Calculated properties

At the PW91 level, hafnium nitride (HfN) (space group Fm-3m) (lattice parameters set to TiN values) shows an elastic constant C44 of 141.4 GPa, a Poisson's ratio (Hill average) of 0.309, a longitudinal speed of sound in a polycrystal of 7.437 km/s, a transverse speed of sound in a polycrystal of 3.909 km/s and an elastic Debye temperature of 611.3 K. Experiment gives unstrained HfN (NaCl type, Fm-3m) a Debye temperature of 291 K (298 K, diffraction, X-ray Debye-Waller factors). Experiment gives unstrained HfN (cubic, Fm-3m) a Poisson's ratio of 0.25.

According to GFN1-xTB (tight binding), ScGa3O6 (space group R3) has an elastic constant C44 of 34.36 GPa.

According to MACE-MPA-0 (machine-learned potential), ordered Ta0.5Nb0.5N (space group P3m1) has an elastic constant C44 of 42.01 GPa, a Poisson's ratio (Hill average) of 0.411, a longitudinal speed of sound in a polycrystal of 5.376 km/s, a transverse speed of sound in a polycrystal of 2.087 km/s and an elastic Debye temperature of 301.5 K.

According to DFT-PBEsol, rock-salt tin carbide has an elastic constant C44 of 119.3 GPa.

At the DFT-PBEsol level, fcc rhodium shows an elastic constant C44 of 213.3 GPa, a Poisson's ratio (Hill average) of 0.253, a longitudinal speed of sound in a polycrystal of 6.475 km/s, a transverse speed of sound in a polycrystal of 3.722 km/s and an elastic Debye temperature of 516.9 K. Experiment gives it a C44 of 184.1 GPa (single crystal, 300 K), a Poisson's ratio of 0.26 (fcc), a longitudinal speed of sound of 6190 m/s, a transverse speed of sound of 3470 m/s and a Debye temperature of 512 K (compiled low-temperature limit).

According to PET-OMat-S+D3(BJ) (machine-learned potential), ordered YSc0.5Ga0.5N2 (space group R3m) has an elastic constant C44 of 78.75 GPa.

At the MACE-MPA-0 (machine-learned potential) level, PbAu2O4 (space group I41/a) shows an elastic constant C44 of 32.90 GPa, a Poisson's ratio (Hill average) of 0.287, a longitudinal speed of sound in a polycrystal of 3.178 km/s, a transverse speed of sound in a polycrystal of 1.737 km/s and an elastic Debye temperature of 235.9 K.

According to MACE-MPA-0 (machine-learned potential), Sn2CdZnO4 (space group P4/mmm) has an elastic constant C44 of 17.22 GPa, a Poisson's ratio (Hill average) of 0.413, a longitudinal speed of sound in a polycrystal of 4.346 km/s, a transverse speed of sound in a polycrystal of 1.670 km/s and an elastic Debye temperature of 230.1 K.

According to PET-OMat-S (machine-learned potential), ordered Ga0.5In0.5N (space group R-3m) has an elastic constant C44 of 89.57 GPa, a Poisson's ratio (Hill average) of 0.331, a longitudinal speed of sound in a polycrystal of 5.809 km/s, a transverse speed of sound in a polycrystal of 2.918 km/s and an elastic Debye temperature of 432.7 K.

At the PET-MAD-S 1.6 (machine-learned potential) level, ordered Sc0.5Al0.5N (space group P3m1) shows an elastic constant C44 of 69.89 GPa.

At the DFT-PBE level, HfSiC2 (space group P-4m2) shows an elastic constant C44 of 31.47 GPa, a Poisson's ratio (Hill average) of 0.372, a longitudinal speed of sound in a polycrystal of 5.702 km/s, a transverse speed of sound in a polycrystal of 2.570 km/s and an elastic Debye temperature of 366.4 K.

According to PET-MAD-S 1.6 (machine-learned potential), Zr3Si3N8 (space group R-3m) has an elastic constant C44 of 110.7 GPa, a Poisson's ratio (Hill average) of 0.293, a longitudinal speed of sound in a polycrystal of 8.954 km/s, a transverse speed of sound in a polycrystal of 4.845 km/s and an elastic Debye temperature of 722.6 K.

At the PET-OMat-S (machine-learned potential) level, PdPtNi2 (space group R-3m) shows an elastic constant C44 of 74.85 GPa, a Poisson's ratio (Hill average) of 0.318, a longitudinal speed of sound in a polycrystal of 4.848 km/s, a transverse speed of sound in a polycrystal of 2.506 km/s and an elastic Debye temperature of 351.9 K.

According to MACE-MPA-0 (machine-learned potential), ZnBi2PbO6 (space group R3) has an elastic constant C44 of 22.06 GPa, a Poisson's ratio (Hill average) of 0.378, a longitudinal speed of sound in a polycrystal of 3.462 km/s, a transverse speed of sound in a polycrystal of 1.534 km/s and an elastic Debye temperature of 210.5 K.

At the PET-MAD-S 1.6 (machine-learned potential) level, Sc4GaN5 (space group R-3m) shows an elastic constant C44 of 121.3 GPa, a Poisson's ratio (Hill average) of 0.234, a longitudinal speed of sound in a polycrystal of 8.997 km/s, a transverse speed of sound in a polycrystal of 5.301 km/s and an elastic Debye temperature of 789.6 K.

According to PET-OMat-S+D3(BJ) (machine-learned potential), ordered In0.5Ga0.5Sb (space group P3m1) has an elastic constant C44 of 16.69 GPa, a Poisson's ratio (Hill average) of 0.304, a Vickers hardness (empirical estimate) of 2.991 GPa, a longitudinal speed of sound in a polycrystal of 3.558 km/s, a transverse speed of sound in a polycrystal of 1.887 km/s and an elastic Debye temperature of 197.9 K.